Simulation summary

Compound & Space group & System & Theory & Remark & Result & observed \\
\hline
ordered Mg1.5Cd0.5Au3(1 0 -1) surface & No. 11 & - & r²SCAN & - & work function 4.53 eV & - \\
Ba8Sr23NiO32 & No. 47 & - & r²SCAN & - & shear modulus 49 GPa; Young's modulus 124 GPa & - \\
Ag3BiSe4 & No. 12 & - & HSE & - & calculated band gap 0.00 eV & - \\
Na2Te2O5(0 0 1) surface & No. 15 & - & r²SCAN & - & surface energy 0.28 J/m2 & - \\
Ti4Ga2AlGe5 & No. 119 & boron interstitial & r²SCAN & - & binding energy of one added B atom -1.20 eV; volume that one added B atom takes up 10.4 Å³; change of the cell's net moment with one B atom added 0.00 μB & - \\
DyPt4In4 & No. 194 & - & r²SCAN & 4f moments left out & net magnetic moment 0.00 μB/atom & - \\
GaZr6N4 & No. 63 & - & GGA-PBEsol & - & calculated band gap 0.00 eV & - \\
NaCd3O4 & No. 65 & - & r²SCAN & - & largest atomic moment 0.31 μB; magnetisation 0.11 T; size of the spin polarisation at Fermi level 94 %; lead of parallel spins over the best other order 6 meV per magnetic atom & - \\
ScB4(2 2 1) surface & No. 127 & - & r2SCAN+rVV10 & - & surface energy 1.89 J/m2 & - \\
Ca48GaGe7O64 & Fm-3m & - & r²SCAN & - & density 3.52 g/cm³; energy above competing phases 76 meV/atom; cohesive energy 5.54 eV/atom; states at Fermi level 0.22 per eV per atom & - \\
NbV3O8 & No. 10 & - & r2SCAN+U & - & bulk modulus 217 GPa & - \\
Ca15CdGe16O48(2 2 -1) surface & No. 8 & - & r²SCAN & - & surface energy 1.31 J/m2 & - \\
Cu3FeS4 & No. 156 & - & r²SCAN & - & shear modulus 27 GPa; Young's modulus 74 GPa & - \\
Cu2HgSiTe3S & No. 8 & - & r2SCAN+rVV10 & - & shear modulus 24 GPa; Young's modulus 64 GPa & - \\
Bi3MnNb12O36 & P1 & - & HSE & - & calculated band gap 2.69 eV & - \\
HfNb5C6 & No. 12 & neutral vacant carbon site & r²SCAN & - & energy of a vacancy of the most electronegative element 0.18 eV; change of the net moment by a vacancy 0.00 μB & - \\
Ba16CoSc7Mo8O48 & No. 69 & - & r2SCAN+U & - & largest atomic moment 2.62 μB; magnetisation 0.00 T; lead of parallel spins over the best other order -12 meV per magnetic atom & - \\
Sr2IrTaO6(1 1 -2) surface & No. 12 & - & r²SCAN & - & surface energy 1.66 J/m2 & - \\
Ag2SnCl6 & No. 148 & - & r²SCAN & - & electronic permittivity by r2SCAN 3.63 & - \\
Ba2Mg2Al15(10-11) surface & No. 166 & - & r2SCAN+rVV10 & - & work function 3.49 eV & - \\
VP2O7 & No. 15 & - & r2SCAN+U & - & volume 12.1 Å³/atom & volume = 12.21 Å³/atom (diffraction) \\
Zr4MoZn3 & No. 123 & - & r²SCAN & - & volume 18.5 Å³/atom & - \\
Ca4Nb2O9 & No. 14 & - & r²SCAN & - & formation energy -3.24 eV/atom & - \\
Au6CdIn & Amm2 & - & r²SCAN & - & volume 18.2 Å³/atom & - \\